Simulation summary

Compound & Space group & Case & Theory & Remark & Result & observed \\
\hline
Th2P2SeS & No. 99 & 1:1 superlattice & MACE-MPA-0 (machine-learned potential) & - & formation energy -1.5 eV per atom & - \\
Ga2InN3 & No. 156 & - & DFT (PBEsol) & - & hole mass (harmonic mean over directions) 0.209 m_e & - \\
PdPtGeSi & No. 6 & 1:1 superlattice & WC & doubtful: it includes the strain energy of another functional's geometry & formation energy -0.5 eV per atom & - \\
FeCo3 & No. 25 & - & DFT (PBE) & - & lattice constant a 2.498 Å; lattice constant b 4.111 Å; lattice constant c 4.319 Å; density 8.709 g/cm³; mean distance to the nearest neighbour 2.486 Å; mean distance from Fe to its 12 nearest neighbours 2.505 Å & - \\
2H-WSe2 & - & - & r²SCAN+D3(BJ) & - & volume 21 Å³ per atom & volume = 20.15 Å³/atom (diffraction) \\
MoWRe6 & P-6m2 & 2 + 2 superlattice & WC & - & computed band gap 0.0 eV & - \\
BiInSeTe2 & - & 2D form, two monolayers stacked with a 180° twist, tellurium above indium & PBEsol+D3 & doubtful & electron affinity 5.2 eV & - \\
Bi2SeTe2 & - & 2D form & r2SCAN meta-GGA & - & electron affinity 4.4 eV & - \\
chalcopyrite AgInSe2 & No. 122 & - & SevenNet-0 (machine-learned potential) & - & volume 29 Å³ per atom & volume = 27.00 Å³/atom (diffraction) \\
Sb2SeTe2 & - & 2D form, parallel-stacked bilayer, Te on top of Se & PBEsol+D3(BJ) & doubtful & ionization energy 5.2 eV & - \\
MgI2 & - & 2D form, 2L, parallel orientation, I eclipsing I & r²SCAN+D3(BJ) & - & ionization energy 6.7 eV & - \\
YBiSc2O6 & No. 164 & 1:1 superlattice & MACE-MPA-0 (machine-learned potential) & - & volume 14 Å³ per atom & - \\
Fe2CuPtNi4 & No. 10 & 2:2 superlattice & DFT (PBE) & - & magnetic moment 1.1 μB per atom & - \\
InTe & - & 2D form, two monolayers stacked with a 180° twist, tellurium over hollow sites & r²SCAN+rVV10 & - & ionization energy 5.2 eV & - \\
SnGeSeS & No. 6 & 3:3 superlattice & HSE06 hybrid DFT & doubtful: differences from other cells or methods may come from unequal k-meshes, smearings or other settings & computed band gap 0.4 eV & - \\
CoI2 & - & sheet & rev-vdW-DF2 & - & lattice constant a 3.828 Å; mean distance to the nearest neighbour 2.648 Å; height between the outermost atoms 2.917 Å & - \\
GeSb2Te4 & - & 2D form, bilayer, parallel stacking, Te above subsurface Te & rev-vdW-DF2 & - & lattice constant a 4.256 Å; mean distance to the nearest neighbour 2.986 Å; height between the outermost atoms 24.98 Å; spacing of the two layers' centres 13.90 Å & - \\
SnS2 & - & 2D form, 2L, parallel orientation, S eclipsing S & HSEsol & - & computed band gap 2.2 eV & - \\
CdF2 & - & 2D form & HSEsol & - & electron affinity 4.6 eV & - \\
stannite Cu2MnSnSe4 & No. 121 & - & DFT (PBE) & - & formation energy -0.3 eV per atom & - \\
MnCrN2F2 & No. 35 & 2:2 superlattice & DFT (PBEsol) & - & formation energy -1.0 eV per atom & - \\
ZrS2 & - & 2D form, bilayer, parallel stacking, S above subsurface S & PET-MAD-S 1.6+D3(BJ) (machine-learned potential) & - & binding energy of the two layers 0.337 J/m² & - \\
MgZnCd2O4 & No. 8 & 1:1 superlattice & DFT (PBE) & - & mean distance from Zn to its 4 nearest neighbours 2.027 Å; mean distance from Mg to its 4 nearest neighbours 2.015 Å & - \\
TiMoSiGe & No. 187 & 4:4 superlattice & r2SCAN meta-GGA & - & density 6.587 g/cm³; mean distance to the nearest neighbour 2.592 Å; lattice constant a 3.012 Å; lattice constant c 31.39 Å; mean distance from Ge to its 12 nearest neighbours 2.835 Å; mean distance from Si to its 12 nearest neighbours 2.798 Å & - \\
CoNiCu & No. 156 & - & r²SCAN+rVV10 & - & computed band gap 0.0 eV & - \\
SnSe2 & No. 122 & - & DFT (PBEsol) & - & computed band gap 1.0 eV & SnSe2 (P-3m1): band gap = 1.05 eV (approximate value) \\
Ge3Sn & P3m1 & - & r2SCAN meta-GGA & - & formation energy 0.1 eV per atom & - \\
Pt & Fm-3m & - & DFT (PBEsol) & - & density of states within about 0.4 eV of the Fermi level 1.500 states/eV per atom; Drude plasma energy (mean over directions) 8.877 eV; resistivity times mean free path, ρλ (mean over directions) 3.452 10⁻¹⁶ Ω m² & plasma energy = 5.15 eV (fcc, optical) \\
HfNbVTiSi8 & Amm2 & 2 + 2 superlattice & SevenNet-l3i5 (machine-learned potential) & - & bulk modulus 158 GPa & - \\
Ni & No. 225 & - & RPBE & - & volume 11 Å³ per atom & volume = 10.94 Å³/atom (293 K, diffraction) \\
V2TaTiC4 & No. 10 & 1:1 superlattice & AM05 & doubtful: the average over energy may be far from the value at the Fermi level itself, and can even change the other way & density of states within about 0.4 eV of the Fermi level 0.428 states/eV per atom & - \\
Cu2InSb & Pmn21 & - & r2SCAN meta-GGA & doubtful: it includes the strain energy of another functional's geometry & formation energy 0.1 eV per atom & - \\